DFT results

Crystal; Space group; System; Method; Remark; Result; expt.
trigonal NaNiW2O8; P-3m1, No. 164; -; PBE+U; -; total magnetic moment per atom 0.08 Bohr magnetons per atom; -
monoclinic Fe3PtNi8; C2/m, No. 12; -; EAM (force field); -; mean atomic volume 11.2 Å3/atom; -
IrAg2CuAl2; P-4m2; at 12 GPa; PBEsol; -; "lattice parameter a 4.231 Å; unit-cell parameter c 5.380 Å; mass density 9.059 g cm⁻³; average nearest-neighbor distance 2.427 Å; shortest center-to-vertex distance in the Ag coordination polyhedron 2.409 Å; maximum first-shell bond length around silver 2.767 Å"; -
orthorhombic HfZr5Ti4Si6; Amm2, No. 38; -; PET-OMAD-S (machine-learned potential); -; bulk modulus B 124 GPa; -
orthorhombic RuCoPdNi; Pmmm, No. 47; -; revPBE; -; total magnetic moment per atom 1.07 Bohr magnetons per atom; -
alpha-zinc orthovanadate; -; -; PBE; doubtful; effective mass of electrons 3.30 mₑ; -
cubic Ga4N3P; P-43m, No. 215; -; PET-OMAD-S (machine-learned potential); -; wavenumber of the lowest-lying optical phonon at the Brillouin zone centre (negative if imaginary) 150.7 cm⁻¹; -
triclinic Li2BiSbF12; P-1, No. 2; -; PBEsol; -; enthalpy of formation -2.26 eV per atom; -
trigonal Hg3ZnS2Se2; P3m1, No. 156; -; HSE06; -; calculated VBM–CBM gap 0.44 eV; -
tetragonal SrAl2HfO6; P4/mmm, No. 123; -; PBEsol; -; "lattice parameter a 3.671 Å; unit-cell parameter c 7.358 Å; mass density 6.967 g cm⁻³; average nearest-neighbor distance 1.972 Å"; -
rhombohedral TaWC2; R-3m, No. 166; -0.8% [1-100] uniaxial strain; PET-OMat-S (machine-learned potential); -; "E_strain 0.806 meV/atom; applied uniaxial stress (σ > 0 for tension) -3.151 GPa"; -
monoclinic Pt5CoSi2Ge; Pm, No. 6; -1% (001) biaxial strain; MACE-MPA-0 (machine-learned potential); -; "E_strain 2.135 meV/atom; mean in-plane stress σ∥ (positive = tensile) -2.383 GPa"; -
2H-copper aluminum oxide; P63/mmc, No. 194; (0001) biaxial strain, ε∥ = +2%, ε⊥ = 0; vdW-DF-C09; -; calculated VBM–CBM gap 1.93 eV; -
rhombohedral SiGe; R-3m, No. 166; -; rev-vdW-DF2; -; mean atomic volume 17.7 Å3/atom; -
ZrW2Mo; P2/m; +4.5% shear strain between [001] and [010]; LDA; -; "electronic density of states near the Fermi level (within about 0.2 eV) 0.780 states/eV per atom; mean Fermi velocity ⟨vF⟩ 4.978 10⁵ m/s"; -
trigonal TiCrAlC; P3m1, No. 156; at 2 GPa; PBEsol; -; "lattice parameter a 2.909 Å; unit-cell parameter c 26.12 Å; mass density 4.819 g cm⁻³; average nearest-neighbor distance 2.169 Å; shortest center-to-vertex distance in the Al coordination polyhedron 2.643 Å; maximum first-shell bond length around aluminum 2.909 Å"; -
tetragonal HfAl; P4/mmm, No. 123; -; PBEsol; -; mean atomic volume 18.3 Å3/atom; -
orthorhombic Cd5ZnP2BiAs; Amm2, No. 38; +3% (001) biaxial strain; PBEsol; -; "electronic density of states near the Fermi level (within about 0.2 eV) 0.125 states/eV per atom; E_strain 7.751 meV/atom; mean in-plane stress σ∥ (positive = tensile) 1.753 GPa"; -
monoclinic WMoTe4; Pm, No. 6; -; rVV10; -; "lattice parameter a 6.393 Å; b 3.556 Å; unit-cell parameter c 14.22 Å; mass density 8.117 g cm⁻³; average nearest-neighbor distance 2.785 Å; interaxial angle β in the conventional cell 90.06 deg"; -
Cu3TaSe3S; R3m; +1.5% biaxial strain in the (11-20) plane; GLLB-SC; -; calculated VBM–CBM gap 2.60 eV; -
FeAl; Pm-3m; +1.6% biaxial strain in the (001) plane; revPBE; -; "electronic density of states near the Fermi level (within about 0.2 eV) 1.172 states/eV per atom; mean Fermi velocity ⟨vF⟩ 2.846 10⁵ m/s; spin polarization near the Fermi level -78.41 %; maximum spin magnetic moment on a single atom 0.774 μ_B; E_strain 4.373 meV/atom; mean in-plane stress σ∥ (positive = tensile) 3.311 GPa"; unstrained FeAl (Pm-3m): ordered moment 0 μB (for Fe)
wurtzite AlSb; P63mc; +2.4% biaxial strain in the (0001) plane; PBE; doubtful; "average electronic part of the relative permittivity 12.34; polarization-averaged long-wavelength refractive index 3.513"; "unstrained AlSb (cubic, F-43m): electronic permittivity 9.88; unstrained AlSb (zincblende, F-43m): refractive index 3.4 (300 K)"
NbTi3O8; P63mc; -; PBEsol; -; ΔE (vs. C2/m phase) 72.15 meV/atom; -
zabuyelite (Li2CO3); C2/c; -2.25% biaxial strain in the (100) plane; HSE06@PBE; -; calculated VBM–CBM gap 7.21 eV; unstrained Li2CO3 (C2/c): optical gap 7.5 eV (roughly, between 7.1 and 7.6 eV by the onset's assumed shape, at 295 K, by reflection electron energy loss spectroscopy)